DFT results

Within LDA, SnGe3 in #160 ((11-20) biaxial strain, ε = +1%) is found to have a theoretical band gap of 0.00 eV.
Within PBE+rVV10L, wurtzite CuCl ((0001) in-plane biaxial strain of +2%, no out-of-plane cell relaxation) is found to have a theoretical band gap of 0.39 eV. In the lab, unstrained CuCl (F-43m) shows a band gap of 3.31 eV.
Within HSE06@PBE, YTaO4 in P-4m2 is found to have a theoretical band gap of 4.40 eV. Experimentally, YTaO4 (phase not stated) has an optical gap of 5.0 eV (luminescence excitation spectrum).
Within r2SCAN+rVV10, MgCdSe2 in #99 is found to have a theoretical band gap of 0.00 eV.
LaRu2P2 in #139 was studied in AM05, where its theoretical band gap equals 0.00 eV. In experiments on it, the band gap is 0 eV (a metal, no gap).
Within PBE, GeSi5C6 in #156 ((0001) biaxial strain, ε = -4.5%) is found to have a theoretical band gap of 1.28 eV.
zinc-blende GaP in F-43m was studied in r2SCAN, where its theoretical band gap equals 1.83 eV. As measured, GaP (F-43m) has a band gap of 2.35 eV (sphalerite, 298 K).
Within LDA, In3GaP4 in Cm (+0.75% biaxial strain in the (001) plane) is found to have a theoretical band gap of 0.21 eV. Measurements on In0.75Ga0.25P (P63mc) find a band gap of 1.6 eV (nanostructure, 10 K, photoluminescence assigned to band-to-band emission).
Within GW (G0W0@LDA), AlTaO4 in P-4m2 (at 6 GPa) is found to have a theoretical band gap of 5.01 eV.
Within PBEsol, Ga5As4Sb in Cm (+4.5% uniaxial strain along [010]) (remark: doubtful: the gap is so narrow that the bands may be crossed or inverted) is found to have a theoretical band gap of 0.13 eV.
LiBaTiBiO6 in #216 (at a pressure of 12 GPa) was studied in PBE+U, where its theoretical band gap equals 1.22 eV.
Within r2SCAN+D3(BJ), GaAlAs2 in P3m1 (on the lattice of GaAlP2) is found to have a theoretical band gap of 1.54 eV.
Within r2SCAN, Na6SbBi in #187 (uniaxially strained by -1% along [0001]) is found to have a theoretical band gap of 0.64 eV.
RuPdSi2 in #4 (at the lattice parameters of CoPdSi2) was studied in HSE06 (remark: doubtful: the step to a band edge, which was taken from another method's bands, may not hold here), where its theoretical band gap equals 0.00 eV.
Cs2ClBr in #166 was studied in PBE0@PBE, where its theoretical band gap equals 6.33 eV.
Within PBE, ScZnInC2 in #115 is found to have a theoretical band gap of 0.45 eV.